Calculated properties

Q: What does MACE-MPA-0 (machine-learned potential) give for Zr₃SnSi₄S₂O₁₄ [Pm, no. 6]?
A: The transverse speed of sound in a polycrystal is 3.359 km/s and the elastic Debye temperature is 476.4 K.

Task: estimate the PBE result for Al substituting for Ge in GeSiO4 [P21212] (1 in 4).
Answer: lattice constant a 4.209 Å, lattice constant b 4.681 Å, lattice constant c 5.270 Å, mean distance from the doped site to its 6 nearest neighbours 1.903 Å and change in volume per atom -0.418 %

Q: What does r²SCAN give for the (10-10) surface of NiAs-type IrSn [P63/mmc] (6.9 Å film) (remark: doubtful: it includes the strain energy of another functional's geometry)?
A: The surface energy is 1.29 J/m².

Task: estimate the AM05 result for a magnesium atom occupying a strontium lattice site in cubic strontium titanium oxide [Pm3̄m, no. 221] (on 1 of 7 sublattice sites) (remark: doubtful: it includes the strain energy of another functional's geometry).
Answer: substitution energy 3.25 eV

Q: What does PBE give for N substituting for O (next to 2 Ta) in Ba2HfTaO6 [P4/mmm] (16.7% N)?
A: The density of states within about 0.4 eV of the Fermi level is 0.000 states/eV per atom.

Task: estimate the PBE+D3 result for a neutral gallium-on-aluminum antisite defect in Ga₂AlN₃ [Imm2, no. 44] (simulation box of 30 atoms).
Answer: calculated widest gap near the Fermi level 2.475 eV and calculated gap between filled and empty levels 2.475 eV
In the lab, Ga2AlN3 (alloy, P63mc) shows a band gap of 4.09 eV (film, photoluminescence peak).

Task: estimate the PBEsol result for InGaAl2O6 [R3].
Answer: mean electron effective mass 0.27 electron masses

Task: estimate the HSE06@PBE result for a film, in (001) orientation, of magnesium sulphide (~10 Å thick, outermost Mg replaced by Sn).
Answer: ionization potential 4.74 eV